First-principles data

Crystal & Symmetry & Method & Remark & Result & experiment \\
\hline
trigonal Ni$_7$Mo$_3$Nb$_2$P$_{11}$S$_2$(0001) surface & P3m1, #156 & RPBE & on the first side of (0001), next to S & RPBE energy of CH$_4$ fragments coadsorbed on neighboring sites 1.92 eV & - \\
HfTa2C & R-3m & r2SCAN & - & E$_f$ -0.4 eV/atom & - \\
tetragonal BiNi$_4$Nb & P4/nmm, #129 & r2SCAN & - & volume per atom 15 Å^3/atom & - \\
hexagonal Nb$_4$N$_5$ & P-6m2, #187 & r2SCAN & - & volume per atom 11 Å^3/atom & Nb4N5 (I4/m): volume 11.28 Å³/atom (diffraction) \\
orthorhombic AgB$_3$O$_5$ & Pna2$_1$, #33 & r2SCAN & - & self-trapping energy for holes 0.54 eV; energy of the self-trapped hole level above the valence band maximum 1.33 eV & - \\
orthorhombic W$_2$TiB$_4$ & Pmma, #51 & r2SCAN & - & calculated bandgap energy 0.0 eV & - \\
orthorhombic VAgRb$_2$Te$_4$ & Fddd, #70 & r2SCAN+rVV10 & - & modulus of rigidity (G) 7 GPa; E-modulus 18 GPa & - \\
orthorhombic AlAs & Pbca, #61 & HSE06 & - & calculated smallest direct gap 2.77 eV; calculated E$_g$^SOC 2.37 eV; mass per unit volume 3.51 g/cm^3; formation energy with respect to competing phases 74 meV atom⁻¹ & AlAs (F-43m): band gap 2.17 eV (indirect, approximate); AlAs (cubic, F-43m): density 3.76 g/cm³ (300 K); AlAs (zincblende, F-43m): smallest direct gap 3.02 eV (300 K) \\
tetragonal TaHfBa$_2$KO$_7$ & P4/mmm, #123 & r2SCAN & - & K$_0$ 119 GPa & - \\
orthorhombic Sc$_2$La$_2$Sr$_2$O$_7$S & Cmmm, #65 & r2SCAN & - & self-trapping energy for holes 0.59 eV; energy of the self-trapped hole level above the valence band maximum 1.68 eV & - \\
monoclinic SnAlInZnN$_4$(210) surface & Pc, #7 & r2SCAN & - & specific surface energy 1.8 J/m2 & - \\
tetragonal Zr$_2$Se & P4/nmm, #129 & r2SCAN & - & mass per unit volume 6.71 g/cm^3; E$_{coh}$ per atom 5.62 eV/atom; total density of states (TDOS) at E$_F$ 0.535 per eV per atom & - \\